Calculated properties

trigonal MoAl5O9 (space group P-3)
functional: r²SCAN
net spin moment: 0.0 Bohr magnetons per atom

monoclinic AlTaO4 (aluminium tantalate) (space group P2/c)
functional: r²SCAN
net spin moment: 0.0 Bohr magnetons per atom

ScB3 (space group Pmma)
functional: r²SCAN
net spin moment: 0.0 Bohr magnetons per atom

hexagonal Ta4MgN3 (space group P6_3/mmc)
functional: r²SCAN
net spin moment: 0.0 Bohr magnetons per atom

tetragonal Ga4Ni8N (space group P4/mmm)
functional: r²SCAN
net spin moment: 0.0 Bohr magnetons per atom

orthorhombic Ta6CN2 (space group Pbcn)
functional: r²SCAN+rVV10
net spin moment: 0.0 Bohr magnetons per atom

Zr2Ta2NbAl15 (space group P4/mmm)
functional: GGA-PBEsol
net spin moment: 0.0 Bohr magnetons per atom

hexagonal InSc3B4 (space group P-6m2)
functional: r²SCAN
net spin moment: 0.0 Bohr magnetons per atom

hexagonal Sc4ZnN3 (space group P6_3/mmc)
functional: r²SCAN
net spin moment: 0.0 Bohr magnetons per atom

tetragonal Ga5Mn2 (space group P4/mbm)
functional: r²SCAN
remark: the magnetic order is undecided
net spin moment: 0.7 Bohr magnetons per atom
measured: saturation moment per atom 0.3871 μB (magnetisation measurement)

tetragonal MnNdAsO (space group P4/nmm)
functional: r²SCAN
remark: 4f moments left out
net spin moment: 0.0 Bohr magnetons per atom

cubic Ga3Y (space group Pm-3m)
functional: LDA
net spin moment: 0.0 Bohr magnetons per atom

mullite-type Ga4Bi2O9
functional: r²SCAN
net spin moment: 0.0 Bohr magnetons per atom

LaSc26Bi13 (space group P4mm)
functional: r²SCAN+rVV10
remark: the magnetic order is undecided
net spin moment: 0.1 Bohr magnetons per atom

hexagonal Y2HTe (space group P6_3mc)
functional: r²SCAN+rVV10
remark: the magnetic order is undecided
net spin moment: 0.2 Bohr magnetons per atom

orthorhombic Al9Pt3Ho2 (space group Cmcm)
functional: r²SCAN
remark: 4f moments left out
net spin moment: 0.1 Bohr magnetons per atom